Simulation summary

Nb4MoIr3 [I4/mmm] by PET-OMat-S (machine-learned potential) (remark: without LO-TO splitting) → highest optical phonon frequency at Γ 252 cm^-1
MoSe2 [P-6m2], at 1 GPa by revTPSS → directional harmonic mean hole mass ⟨1/mh*⟩⁻¹ 1.280 m_e, median of the optical transition energies 3.835 eV [measured: MoSe2 (P63/mmc): hole mass 0.6 m_e (monolayer, 80 K, micro-ARPES)]
La2YBiTe2 [#44], +2.4% uniaxial strain along [001] by r²SCAN+SOC → electronic DOS in a window of about ±0.2 eV centered on the Fermi energy 0.558 states/eV per atom
Na2TlPS4 [I-42m] by MS2 → cell volume per atom 24.8 Å³ per atom
Mg4GeTeSe4 [#87] by PBEsol → electron effective mass 0.34 m_e
HfSnPtS6 [P312] by rev-vdW-DF2 → calculated energy gap 1.15 eV
Sc3FeS6 [#148], spins alternating (0001) planes by HSE06 → magnetic moment 0.10 μ_B/atom
phenanthrene (C14H10) by r²SCAN+D3(BJ) → calculated lowest direct bandgap 2.986 eV